Sr2LuNbO6 double perovskite | r²SCAN | formation enthalpy -3.40 eV per atom
RhBi2 (P-1) | r2SCAN+rVV10 | formation enthalpy -0.21 eV per atom
monoclinic Ge2AsS2 (C2/m) | r²SCAN | formation enthalpy -0.07 eV per atom
cubic MgMo2O4 (Fd-3m) | r2SCANh | formation enthalpy -2.13 eV per atom
trigonal LaZrSbO6 (P312), treated as non-magnetic | r²SCAN | formation enthalpy -2.93 eV per atom
rhombohedral Ni2PtSi4 (R-3m) | r²SCAN | formation enthalpy -0.48 eV per atom
YCu2ScTe4 (P2/m) | r2SCAN+rVV10 | formation enthalpy -0.97 eV per atom
triclinic CuHg8Zn3Se12 (P1) | r2SCAN+rVV10 | formation enthalpy -0.36 eV per atom
cubic RhCu7 (Fm-3m) | r²SCAN | formation enthalpy 0.00 eV per atom
triclinic Fe3TiO6 (P1) | r2SCAN+U | formation enthalpy -2.14 eV per atom
monoclinic SrCo7B16O32 (C2) | r2SCAN+U | formation enthalpy -2.33 eV per atom
rhombohedral Sr3Bi2Se6 (R-3m) | r²SCAN | formation enthalpy -1.47 eV per atom
SrCu2GeS4 (I-42m) | r2SCAN+rVV10 | formation enthalpy -0.91 eV per atom
monoclinic copper germanium sulphide | r²SCAN | formation enthalpy -0.41 eV per atom [measured: formation enthalpy -214 kJ/mol, or -0.369 eV per atom (by electromotive force measurements)]
Cu2ZnGeTe2Se2 (C2) | r2SCAN+rVV10 | formation enthalpy -0.30 eV per atom
monoclinic Y2Zr2N3 (C2/m) | r²SCAN | formation enthalpy -1.67 eV per atom
Tl2MoF5 (C2/c) | r2SCAN+U | formation enthalpy -2.40 eV per atom
tetragonal ScVSi (P4/nmm) | r2SCAN+rVV10 | formation enthalpy -0.69 eV per atom
rhombohedral CdAl4P4Se (R3m) | r2SCAN+rVV10 | formation enthalpy -0.70 eV per atom
K3Ta3O6(BO3)2 (P-62m) | r²SCAN | formation enthalpy -2.87 eV per atom
tetragonal ScMn2Al5 (I4/mmm) | r²SCAN | formation enthalpy -0.39 eV per atom
tetragonal Sc5SiS4 (I4/m) | r²SCAN | formation enthalpy -1.88 eV per atom
rhombohedral ZnScGaO4 (R3m) | HSE06 | formation enthalpy -2.47 eV per atom
GaAlSb2 (I-42d) | r²SCAN | formation enthalpy -0.25 eV per atom